First-principles data

With PBE, we obtain for Nb (Im-3m) (at 4 GPa) a cell volume per atom of 18 A^3/atom. Experiment gives Nb (Im-3m) at ambient pressure a volume of 18.56 Å³/atom (diffraction). Calculations on K₂TaNbO₆ (No. 160) (-3% biaxial strain parallel to (112̄0)) with PBE0@PBE yield a computed direct band gap of 4.605 eV. With LDA, we obtain for a free-standing 2D crystal of LiAlI₄ (keeping the LiFeI₄ lattice) an E_vac − E_CBM of 4.5 eV. Calculations on rock-salt KF (+2.4% biaxial strain parallel to (001)) with MACE-MPA-0 (machine-learned potential) yield a lowest ω_opt(Γ) (< 0 if imaginary) of 134.7 cm^-1. With SevenNet-0 (machine-learned potential), we obtain for BaSrRu₂O₆ (No. 38) (+0.5% uniaxial deformation along [100]) a cell volume per atom of 13 A^3/atom. Calculations on Sc5InN6 (Cmmm) with PBE yield an electron effective mass m* of 0.27 m_e. With RPBE, we obtain for Cd2Co3Ni3C2 (P-4m2) a formation energy from the elements of 0.1 eV per atom. Calculations on galena (PbS) with LDA yield a cell volume per atom of 25 A^3/atom. Measurements on it find a volume of 25.91 Å³/atom (150 K, diffraction). Calculations on a free-standing 2D crystal of Ge₂SSe with HSE06@PBE yield an E_vac − E_CBM of 3.1 eV. With PBEsol, we obtain for SrRu2TiO6 (P4/mmm) (remark: doubtful) a cell volume per atom of 11 A^3/atom. With PET-OMat-S (machine-learned potential), we obtain for Hf₅TaN₆ (No. 10) a formation energy from the elements of -1.7 eV per atom. With SevenNet-l3i5 (machine-learned potential), we obtain for RuNi₂Sn (No. 225) a cell volume per atom of 14 A^3/atom. With r2SCAN+rVV10, we obtain for TiNbSiGe (No. 25) ((001) plane strained biaxially by +2%, remaining dimensions unchanged) a density of states N(E) averaged over approximately EF ± 0.2 eV of 0.513 states/eV per atom. Calculations on SnGeSi₂O₈ (No. 71) (pressure: 6 GPa) with HSE06@PBE yield a computed VBM–CBM gap of 4.7 eV. Calculations on MnFe₂Ni₃ (No. 123) with PBE yield a net magnetization of 1.5 μ_B/atom. Calculations on chalcopyrite CuInSe₂ (No. 122) (+1% biaxial strain parallel to (001)) with PBEsol yield a lattice strain Δd/d0 of the (001) planes of -1.349 %.